First-principles data

- CuLi2Sb (space group F-43m, no. 216), element: Sb: PBEsol, harmonic softest optical mode frequency at q = 0 in GGA-PBEsol (negative if unstable) 132 cm-1, highest Γ-point phonon frequency without LO-TO splitting (PBEsol) 366 cm-1, PBEsol frequency of the softest cell-doubling mode (negative values denote imaginary modes) 50 cm-1, PBEsol frequency of the most unstable phonon mode (negative, or 0 if no mode is unstable) 0 cm-1, PBEsol highest phonon frequency ω_max 414 cm-1, mean vibrational frequency calculated with the PBEsol functional 211 cm-1
- NaZnP (space group P-6m2), element: Na: PBEsol, harmonic softest optical mode frequency at q = 0 in GGA-PBEsol (negative if unstable) 114 cm-1, highest Γ-point phonon frequency without LO-TO splitting (PBEsol) 350 cm-1, PBEsol frequency of the softest cell-doubling mode (negative values denote imaginary modes) 31 cm-1, PBEsol frequency of the most unstable phonon mode (negative, or 0 if no mode is unstable) -16 cm-1, PBEsol highest phonon frequency ω_max 387 cm-1
- YAu2Al2 (space group I4/mmm), element: Au: PBEsol, harmonic softest optical mode frequency at q = 0 in GGA-PBEsol (negative if unstable) 70 cm-1, highest Γ-point phonon frequency without LO-TO splitting (PBEsol) 318 cm-1, PBEsol frequency of the softest cell-doubling mode (negative values denote imaginary modes) 45 cm-1, PBEsol frequency of the most unstable phonon mode (negative, or 0 if no mode is unstable) 0 cm-1, PBEsol highest phonon frequency ω_max 338 cm-1, mean vibrational frequency calculated with the PBEsol functional 161 cm-1
- Na2S (sodium sulfide) (space group R3m, no. 160): PBEsol, harmonic softest optical mode frequency at q = 0 in GGA-PBEsol (negative if unstable) 66 cm-1, highest Γ-point phonon frequency without LO-TO splitting (PBEsol) 251 cm-1, PBEsol frequency of the softest cell-doubling mode (negative values denote imaginary modes) 36 cm-1, PBEsol frequency of the most unstable phonon mode (negative, or 0 if no mode is unstable) 0 cm-1, PBEsol highest phonon frequency ω_max 294 cm-1, mean vibrational frequency calculated with the PBEsol functional 166 cm-1
- GaAuTi (space group F-43m, no. 216), element: Au: PBEsol, harmonic softest optical mode frequency at q = 0 in GGA-PBEsol (negative if unstable) 182 cm-1, highest Γ-point phonon frequency without LO-TO splitting (PBEsol) 230 cm-1, PBEsol frequency of the softest cell-doubling mode (negative values denote imaginary modes) 72 cm-1, PBEsol frequency of the most unstable phonon mode (negative, or 0 if no mode is unstable) 0 cm-1, PBEsol highest phonon frequency ω_max 270 cm-1, mean vibrational frequency calculated with the PBEsol functional 172 cm-1
- fluorite-type magnesium fluoride: PBEsol, harmonic softest optical mode frequency at q = 0 in GGA-PBEsol (negative if unstable) 252 cm-1, highest Γ-point phonon frequency without LO-TO splitting (PBEsol) 392 cm-1, PBEsol frequency of the softest cell-doubling mode (negative values denote imaginary modes) -140 cm-1, PBEsol frequency of the most unstable phonon mode (negative, or 0 if no mode is unstable) -140 cm-1, PBEsol highest phonon frequency ω_max 539 cm-1; vs experimental value: MgF2 (rutile, P42/mnm): highest zone-centre phonon = 511.2 cm⁻¹ (single crystal, 300 K, Raman spectroscopy)
- Ir3ScB (space group Pm-3m, no. 221), element: Ir: PBEsol, harmonic softest optical mode frequency at q = 0 in GGA-PBEsol (negative if unstable) 101 cm-1, highest Γ-point phonon frequency without LO-TO splitting (PBEsol) 647 cm-1, PBEsol frequency of the softest cell-doubling mode (negative values denote imaginary modes) 78 cm-1, PBEsol frequency of the most unstable phonon mode (negative, or 0 if no mode is unstable) 0 cm-1, PBEsol highest phonon frequency ω_max 789 cm-1, mean vibrational frequency calculated with the PBEsol functional 254 cm-1
- GeO2 (space group P-31m): PBEsol, harmonic softest optical mode frequency at q = 0 in GGA-PBEsol (negative if unstable) 146 cm-1, highest Γ-point phonon frequency without LO-TO splitting (PBEsol) 723 cm-1, PBEsol frequency of the softest cell-doubling mode (negative values denote imaginary modes) 128 cm-1, PBEsol frequency of the most unstable phonon mode (negative, or 0 if no mode is unstable) 0 cm-1, PBEsol highest phonon frequency ω_max 764 cm-1, mean vibrational frequency calculated with the PBEsol functional 428 cm-1; vs experimental value: GeO2 (rutile-type, P42/mnm): highest zone-centre phonon = 873 cm⁻¹ (300 K, micro-Raman spectroscopy)
- Sn3Ca (space group Pm-3m, no. 221): PBEsol, harmonic softest optical mode frequency at q = 0 in GGA-PBEsol (negative if unstable) 28 cm-1, highest Γ-point phonon frequency without LO-TO splitting (PBEsol) 184 cm-1, PBEsol frequency of the softest cell-doubling mode (negative values denote imaginary modes) 43 cm-1, PBEsol frequency of the most unstable phonon mode (negative, or 0 if no mode is unstable) 0 cm-1, PBEsol highest phonon frequency ω_max 187 cm-1, mean vibrational frequency calculated with the PBEsol functional 100 cm-1
- Th2BiN2 (space group I4/mmm, no. 139), element: Bi: PBEsol, harmonic softest optical mode frequency at q = 0 in GGA-PBEsol (negative if unstable) 56 cm-1, highest Γ-point phonon frequency without LO-TO splitting (PBEsol) 547 cm-1, PBEsol frequency of the softest cell-doubling mode (negative values denote imaginary modes) 28 cm-1, PBEsol frequency of the most unstable phonon mode (negative, or 0 if no mode is unstable) 0 cm-1, PBEsol highest phonon frequency ω_max 653 cm-1, mean vibrational frequency calculated with the PBEsol functional 246 cm-1
- NiLi2P2 (space group I-4m2, no. 119): PBEsol, harmonic softest optical mode frequency at q = 0 in GGA-PBEsol (negative if unstable) 184 cm-1, highest Γ-point phonon frequency without LO-TO splitting (PBEsol) 543 cm-1, PBEsol frequency of the softest cell-doubling mode (negative values denote imaginary modes) 92 cm-1, PBEsol frequency of the most unstable phonon mode (negative, or 0 if no mode is unstable) 0 cm-1, PBEsol highest phonon frequency ω_max 564 cm-1, mean vibrational frequency calculated with the PBEsol functional 286 cm-1
- Na5AgTe3 (space group P3m1), element: Ag: PBEsol, harmonic softest optical mode frequency at q = 0 in GGA-PBEsol (negative if unstable) 32 cm-1, highest Γ-point phonon frequency without LO-TO splitting (PBEsol) 203 cm-1, PBEsol frequency of the softest cell-doubling mode (negative values denote imaginary modes) 20 cm-1, PBEsol frequency of the most unstable phonon mode (negative, or 0 if no mode is unstable) 0 cm-1, PBEsol highest phonon frequency ω_max 206 cm-1, mean vibrational frequency calculated with the PBEsol functional 114 cm-1